Computed values

* Sc$_2$RuNi (P4/mmm): BEEF-vdW (remark: without LO-TO splitting) highest phonon wavenumber at q = 0 (without LO–TO splitting) 305 cm⁻¹
* ordered Hf$_{0.5}$Zr$_{1.5}$P (I4mm): DFT-HSE06 (remark: without LO-TO splitting) highest phonon wavenumber at q = 0 (without LO–TO splitting) 345 cm⁻¹
* SnGe$_2$O$_6$ (Ima2): rigid-ion Morse (force field) (remark: doubtful: it relaxed to a cell whose proportions differ from the given one's by over 8%; without LO-TO splitting) highest phonon wavenumber at q = 0 (without LO–TO splitting) 995 cm⁻¹
* CsO$_4$Br (F-43m): DFT (LDA) (remark: without LO-TO splitting) highest phonon wavenumber at q = 0 (without LO–TO splitting) 834 cm⁻¹
* c-Zr3N4 (I-43d), +0.5% biaxial strain in the (110) plane: DFT-PBEsol (remark: without LO-TO splitting) highest phonon wavenumber at q = 0 (without LO–TO splitting) 648 cm⁻¹
* GaAlB$_2$P$_4$ (Amm2), keeping the GaAlB$_2$As$_4$ lattice: DFT-PBEsol (remark: without LO-TO splitting) highest phonon wavenumber at q = 0 (without LO–TO splitting) 593 cm⁻¹
* Mg$_2$RuH$_6$ (Fm-3m): DFT-r2SCAN (remark: without LO-TO splitting) highest phonon wavenumber at q = 0 (without LO–TO splitting) 2051 cm⁻¹
* GaAlB$_2$N$_4$ (R3m): PET-OMAD-S (machine-learned potential) (remark: without LO-TO splitting) highest phonon wavenumber at q = 0 (without LO–TO splitting) 1147 cm⁻¹
* Sr$_3$Al$_2$As$_4$ (C2/c), -0.75% equibiaxial strain in (100): DFT-PBEsol (remark: without LO-TO splitting) highest phonon wavenumber at q = 0 (without LO–TO splitting) 348 cm⁻¹
* wurtzite ZnO (P63mc), +1.6% biaxial strain in the (11-20) plane: DFT-PBEsol (remark: without LO-TO splitting) highest phonon wavenumber at q = 0 (without LO–TO splitting) 527 cm⁻¹; vs experiment: ZnO (P63mc): highest zone-centre phonon 552 cm⁻¹ (the silent B1 mode, at 10 K, by inelastic neutron scattering, on a single crystal)
* dicyanogen (Pbca), at a pressure of 2 GPa: r2SCAN+D3(BJ) (remark: without LO-TO splitting) highest phonon wavenumber at q = 0 (without LO–TO splitting) 2410 cm⁻¹; vs experiment: C2N2 (Pbca) at ambient pressure: highest zone-centre phonon 2340 cm⁻¹ (20 K, Raman spectroscopy)
* BaLaCuSe$_4$ (I4mm): DFT-PBEsol (remark: without LO-TO splitting) highest phonon wavenumber at q = 0 (without LO–TO splitting) 208 cm⁻¹
* TaWRu$_4$Ir$_2$ (C2/m): PET-MAD-S 1.6 (machine-learned potential) (remark: without LO-TO splitting) highest phonon wavenumber at q = 0 (without LO–TO splitting) 253 cm⁻¹
* B$_4$N$_2$PAs (R3m): DFT-PBEsol (remark: without LO-TO splitting) highest phonon wavenumber at q = 0 (without LO–TO splitting) 1061 cm⁻¹
* Li$_3$MoO$_3$F$_3$ (R3), +2% equibiaxial strain in (0001): DFT-PBEsol (remark: without LO-TO splitting) highest phonon wavenumber at q = 0 (without LO–TO splitting) 908 cm⁻¹
* Hf$_2$Ge (I4/mcm): DFT-r2SCAN (remark: without LO-TO splitting) highest phonon wavenumber at q = 0 (without LO–TO splitting) 251 cm⁻¹
* ZrPd2Au (I4/mmm), at 10 GPa: DFT-r2SCAN (remark: without LO-TO splitting) highest phonon wavenumber at q = 0 (without LO–TO splitting) 197 cm⁻¹
* PTO (P2$_1$/m), -1.5% equibiaxial strain in (100): DFT-r2SCAN (remark: without LO-TO splitting) highest phonon wavenumber at q = 0 (without LO–TO splitting) 810 cm⁻¹; vs experiment: unstrained PbTiO3 (tetragonal, P4mm): highest zone-centre phonon 794 cm⁻¹ (single crystal, A1(LO3) mode, Raman)
* Cu2MnSiSe4 (I-42m), +1.6% biaxial strain in the (001) plane: DFT-r2SCAN (remark: without LO-TO splitting) highest phonon wavenumber at q = 0 (without LO–TO splitting) 392 cm⁻¹
* InScSeTe$_2$ (R-3m): rVV10 (remark: without LO-TO splitting) highest phonon wavenumber at q = 0 (without LO–TO splitting) 221 cm⁻¹
* InRh$_2$NiC (P4/mmm): HISS (remark: without LO-TO splitting) highest phonon wavenumber at q = 0 (without LO–TO splitting) 470 cm⁻¹
* Hg$_2$Cd$_3$S$_4$Se (R3m), +1% equibiaxial strain in (0001): DFT-PBEsol (remark: without LO-TO splitting) highest phonon wavenumber at q = 0 (without LO–TO splitting) 284 cm⁻¹
* MgSnO2 (I4mm), +1% biaxial strain in the (100) plane: rVV10 (remark: without LO-TO splitting) highest phonon wavenumber at q = 0 (without LO–TO splitting) 556 cm⁻¹
* Ge$_3$Sb$_2$SeTe$_5$ (R3m): rVV10 (remark: without LO-TO splitting) highest phonon wavenumber at q = 0 (without LO–TO splitting) 184 cm⁻¹